antiperovskite Y₃InC; PBE; ΔEf -0.58 eV atom⁻¹
β-nickel monoaluminide; PBE; atomic volume 12.1 Å³ per atom [experimental value: volume = 11.96 Å³/atom (diffraction)]
VW₂ (Fmmm, No. 69), +1.6% biaxial strain in the (001) plane, other dimensions held; r2SCAN; calculated band-gap energy 0.00 eV
Sr₂HfZrO₆ (P4/mmm, No. 123); PBEsol; atomic volume 14.0 Å³ per atom
Zn₂GeSiN₄ (Pc, No. 7), +1% biaxial strain in the (100) plane; PBE; directionally averaged hole effective mass (harmonic mean) 0.706 m_0; strain energy 2.381 meV/atom; mean in-plane stress σ∥ (positive = tensile) 3.872 GPa
Bi₂TaSbO₈ (Cm, No. 8); SevenNet-0 (machine-learned potential); Hill-averaged shear modulus GH 47.97 GPa; E_Hill 120.0 GPa; polycrystalline Poisson's ratio ν (Hill average) 0.251; vL (polycrystal) 4.172 km s⁻¹; shear sound speed (polycrystalline) 2.405 km s⁻¹; elastic-constant Debye temperature TD 328.6 K
SnSi₂ (P3m1, No. 156); r2SCAN; calculated minimum direct band gap 0.241 eV
Li₂VBiO₆ (R3, No. 146); PET-OMAD-S (machine-learned potential); atomic volume 10.9 Å³ per atom
TiSi2NbC4 (P3m1), -2.4% biaxial strain in the (0001) plane; PBEsol; a 3.103 angstrom; length of lattice vector c 10.98 angstrom; theoretical density 4.442 g/cm³; mean nearest-neighbour distance 1.919 angstrom; minimum distance from Nb to its nearest neighbors 2.031 angstrom; longest Nb bond length in the first coordination shell 2.138 angstrom
Pb2HfSnO6 (Pmm2), +2% biaxial strain in the (010) plane; r2SCAN; calculated minimum direct band gap 3.231 eV
Al₅P₂As₃ (R3m, No. 160), +1% biaxial strain in the (0001) plane; PBE (remark: without LO-TO splitting); highest optical phonon frequency at Γ 437 cm^-1
Al₃AgSn (Cm, No. 8); rSCAN; calculated band-gap energy 0.00 eV
DyY (P-6m2, No. 187); LDA; DOS near EF (about ±0.2 eV) 5.873 states/eV per atom; average vF 0.775 10⁵ m/s; spin polarization P close to the Fermi level -73.38 %; maximum atom-resolved spin moment 4.603 Bohr magnetons
cubic barium titanate (Pm-3m, No. 221); PBE+U; calculated band-gap energy 1.99 eV [experimental value: band gap = 3.41 eV (thermal gap from high-temperature equilibrium conductivity (above 600 C), conductivity minimum vs PO2)]
hafnium silicate (HfSiO₄) (Ima2, No. 46), -0.5% uniaxial strain along [100]; AM05 (remark: doubtful); directionally averaged hole effective mass (harmonic mean) 2.027 m_0
PbAl₂HfO₆ (I-42m, No. 121), at 20 GPa; PBEsol; calculated band-gap energy 1.89 eV
LiInHf₂O₆ (Pmm2, No. 25), at 12 GPa; PBEsol; a 3.669 angstrom; lattice constant b 8.017 angstrom; length of lattice vector c 4.158 angstrom; theoretical density 7.805 g/cm³; mean nearest-neighbour distance 2.002 angstrom; minimum distance from O to its nearest neighbors 1.923 angstrom
Ru₂GeSi (Pmn2₁, No. 31), on the lattice of Ni2GeSi; WC; calculated band-gap energy 0.00 eV [experimental value: unstrained RuSi0.5Ge0.5 (alloy, P213): band gap = 0.2 eV (electrical transport)]
low quartz (silica), -0.5% biaxial strain in the (0001) plane; PET-OMat-S (machine-learned potential); atomic volume 13.2 Å³ per atom [experimental value: unstrained SiO2 (P3221): volume = 13.03 Å³/atom (diffraction)]
CoNi₂Sn₆ (P-3m1, No. 164); WC; DOS near EF (about ±0.2 eV) 0.460 states/eV per atom
alpha-gallium oxide, -1% uniaxial strain along [0001]; PBEsol; mean strain normal to the load axis 0.243 %
Mg₁₀TlIn (C2, No. 5), -2.4% biaxial strain in the (001) plane; PBEsol; DOS near EF (about ±0.4 eV) 0.381 states/eV per atom; mean in-plane stress σ∥ (positive = tensile) -1.742 GPa
Sr6Ru2ZnO12 (C2/m), +2.25% biaxial strain in the (001) plane; PBE; longest Zn bond length in the first coordination shell 2.157 angstrom; strain along the (001) plane normal -1.749 %
MgZnTe₂ (R3m, No. 160); PBEsol; Hill-averaged shear modulus GH 16.07 GPa; E_Hill 42.75 GPa; single-crystal elastic constant C11 66.72 GPa; single-crystal elastic constant C12 29.81 GPa; single-crystal elastic constant C13 27.20 GPa